DFT results

monoclinic MgNpO₆Ru [P2₁, #4]; r2SCAN; site magnetic moment (max.) 1.01 μ_B; magnetic polarization J 0.00 T
monoclinic Ca₂In₂N₄Sr [C2/m, #12]; r2SCAN; site magnetic moment (max.) 0.22 μ_B; magnetic polarization J 0.00 T; modulus of the electron spin polarization P(E_F) 0.00 %; lowest energy among non-FM spin configurations, referenced to FM -23 meV per magnetic atom
tetragonal As₂Mn₂Sr [I4/mmm, #139]; r2SCAN; site magnetic moment (max.) 3.88 μ_B; magnetic polarization J 0.00 T; lowest energy among non-FM spin configurations, referenced to FM -445 meV per magnetic atom; vs experiment: As2Mn2Sr (trigonal CaAl2Si2-type, P-3m1): ordered moment = 3.6 μB (for Mn, neutron diffraction)
Rb2RuO4 [Pnma]; r2SCAN; site magnetic moment (max.) 0.79 μ_B; magnetic polarization J 0.00 T; lowest energy among non-FM spin configurations, referenced to FM -4 meV per magnetic atom
triclinic Ag₄O₅Ru [P1̄, #2]; r2SCAN; site magnetic moment (max.) 1.31 μ_B; magnetic polarization J 0.00 T; lowest energy among non-FM spin configurations, referenced to FM -57 meV per magnetic atom
orthorhombic Mn₃P₄RuTi [Cmcm, #63]; r2SCAN+rVV10 (remark: the magnetic order is undecided); site magnetic moment (max.) 2.97 μ_B; magnetic polarization J 0.00 T; modulus of the electron spin polarization P(E_F) 0.00 %; lowest energy among non-FM spin configurations, referenced to FM -56 meV per magnetic atom
cubic Mg₂MoO₄ [Fd3̄m, #227]; r2SCAN+U; site magnetic moment (max.) 1.03 μ_B; magnetic polarization J 0.00 T; lowest energy among non-FM spin configurations, referenced to FM -1 meV per magnetic atom
triclinic F₈MoV [P1̄, #2]; r2SCAN+U+rVV10 (remark: the magnetic order is undecided); site magnetic moment (max.) 1.02 μ_B; magnetic polarization J 0.00 T; lowest energy among non-FM spin configurations, referenced to FM -1 meV per magnetic atom
CoSe2 [Pnma]; r2SCAN (remark: the magnetic order is undecided); site magnetic moment (max.) 0.43 μ_B; magnetic polarization J 0.04 T; modulus of the electron spin polarization P(E_F) 62 %; lowest energy among non-FM spin configurations, referenced to FM 2 meV per magnetic atom
orthorhombic Ca₂CoFe₂N₃ [Cmm2, #35]; r2SCAN; site magnetic moment (max.) 2.65 μ_B; magnetic polarization J 0.00 T; modulus of the electron spin polarization P(E_F) 0.00 %; lowest energy among non-FM spin configurations, referenced to FM -165 meV per magnetic atom
tetragonal Cu₄FeS₄ [I4̄2m, #121]; r2SCAN; site magnetic moment (max.) 3.21 μ_B; magnetic polarization J 0.31 T; modulus of the electron spin polarization P(E_F) 100 %; lowest energy among non-FM spin configurations, referenced to FM 50 meV per magnetic atom
monoclinic CrS₄Zn₂ [P2₁/m, #11]; r2SCAN+rVV10 (remark: the magnetic order is undecided); site magnetic moment (max.) 2.84 μ_B; magnetic polarization J 0.26 T; lowest energy among non-FM spin configurations, referenced to FM 0.0 meV per magnetic atom
tetragonal Li₄MnO₄P₂ [P4̄2₁m, #113]; HSE06; site magnetic moment (max.) 4.22 μ_B; magnetic polarization J 0.00 T; lowest energy among non-FM spin configurations, referenced to FM -333 meV per magnetic atom
monoclinic PtTe₅TiY [C2/m, #12]; r2SCAN+rVV10 (remark: the magnetic order is undecided); site magnetic moment (max.) 0.93 μ_B; magnetic polarization J 0.05 T; modulus of the electron spin polarization P(E_F) 17 %; lowest energy among non-FM spin configurations, referenced to FM 2 meV per magnetic atom
CoIn2Te4 [P3m1]; r2SCAN+rVV10 (remark: the magnetic order is undecided); site magnetic moment (max.) 2.14 μ_B; magnetic polarization J 0.00 T
monoclinic Ba₂Ge₂Sr [P2₁/c, #14]; r2SCAN (remark: the magnetic order is undecided); site magnetic moment (max.) 0.09 μ_B; magnetic polarization J 0.01 T; modulus of the electron spin polarization P(E_F) 2 %
tetragonal Be₃Co₂CuNi [I4mm, #107]; r2SCAN; site magnetic moment (max.) 1.69 μ_B; magnetic polarization J 0.59 T; modulus of the electron spin polarization P(E_F) 17 %; lowest energy among non-FM spin configurations, referenced to FM 10 meV per magnetic atom
CuO [P42/m]; r2SCAN+U; site magnetic moment (max.) 0.66 μ_B; magnetic polarization J 0.00 T; lowest energy among non-FM spin configurations, referenced to FM -34 meV per magnetic atom; vs experiment: CuO (C2/c): ordered moment = 0.6 μB (for Cu, approximate)
trigonal BeMn₆Nb₄Zn [P3̄m1, #164]; r2SCAN; site magnetic moment (max.) 2.93 μ_B; magnetic polarization J 0.00 T; modulus of the electron spin polarization P(E_F) 0.00 %; lowest energy among non-FM spin configurations, referenced to FM -208 meV per magnetic atom
orthorhombic CoMnNaRbSe₃ [Cmc2₁, #36]; r2SCAN; site magnetic moment (max.) 4.13 μ_B; magnetic polarization J 0.00 T; modulus of the electron spin polarization P(E_F) 0.00 %; lowest energy among non-FM spin configurations, referenced to FM -95 meV per magnetic atom
rhombohedral NiO₆Sc₃ [R3̄, #148]; r2SCAN+U (remark: the magnetic order is undecided); site magnetic moment (max.) 1.70 μ_B; magnetic polarization J 0.10 T; lowest energy among non-FM spin configurations, referenced to FM 0.0 meV per magnetic atom
Li2MgFeO4 [C2221]; r2SCAN+U (remark: the magnetic order is undecided); site magnetic moment (max.) 3.36 μ_B; magnetic polarization J 0.67 T; lowest energy among non-FM spin configurations, referenced to FM 0.0 meV per magnetic atom
FeGeF7 [P42/mmc]; r2SCAN+U+rVV10; site magnetic moment (max.) 3.80 μ_B; magnetic polarization J 0.00 T; lowest energy among non-FM spin configurations, referenced to FM -1 meV per magnetic atom
KFe2Ge4O11(OH) [C2/m]; r2SCAN+U; site magnetic moment (max.) 3.98 μ_B; magnetic polarization J 0.00 T; lowest energy among non-FM spin configurations, referenced to FM -9 meV per magnetic atom
tetragonal Al₂MoTe₄ [P422, #89]; r2SCAN+rVV10; site magnetic moment (max.) 0.79 μ_B; magnetic polarization J 0.00 T; lowest energy among non-FM spin configurations, referenced to FM -58 meV per magnetic atom
NiIr2O5 [Cm]; r2SCAN+U; site magnetic moment (max.) 1.65 μ_B; magnetic polarization J 0.00 T; modulus of the electron spin polarization P(E_F) 0.00 %; lowest energy among non-FM spin configurations, referenced to FM -85 meV per magnetic atom
Nb7Fe8Sb8 [F-43m]; r2SCAN; site magnetic moment (max.) 1.62 μ_B; magnetic polarization J 0.00 T; modulus of the electron spin polarization P(E_F) 0.00 %; lowest energy among non-FM spin configurations, referenced to FM -18 meV per magnetic atom
SrTiO [Ibam]; r2SCAN; site magnetic moment (max.) 0.72 μ_B; magnetic polarization J 0.00 T; modulus of the electron spin polarization P(E_F) 0.00 %
cubic GeMn [P2₁3, #198]; r2SCAN; site magnetic moment (max.) 3.19 μ_B; magnetic polarization J 0.00 T; modulus of the electron spin polarization P(E_F) 0.00 %; lowest energy among non-FM spin configurations, referenced to FM -19 meV per magnetic atom; vs experiment: ordered moment = 1.81 μB (B20, for Mn, neutron powder diffraction), saturation moment per atom = 0.95 μB (B20, in a saturating field, 5 K, approximate; field-induced technical saturation above about 13 T, helimagnet, magnetization curves)
orthorhombic NiS₅TiY [Pbam, #55]; r2SCAN+rVV10; site magnetic moment (max.) 0.59 μ_B; magnetic polarization J 0.00 T; modulus of the electron spin polarization P(E_F) 0.00 %; lowest energy among non-FM spin configurations, referenced to FM -56 meV per magnetic atom
tetragonal CrF₆Sr₂ [P4/mbm, #127]; r2SCAN+U; site magnetic moment (max.) 2.86 μ_B; magnetic polarization J 0.00 T; lowest energy among non-FM spin configurations, referenced to FM -40 meV per magnetic atom
monoclinic O₉Sr₂V₃ [Cc, #9]; HSE06; site magnetic moment (max.) 0.70 μ_B; magnetic polarization J 0.00 T; lowest energy among non-FM spin configurations, referenced to FM -3 meV per magnetic atom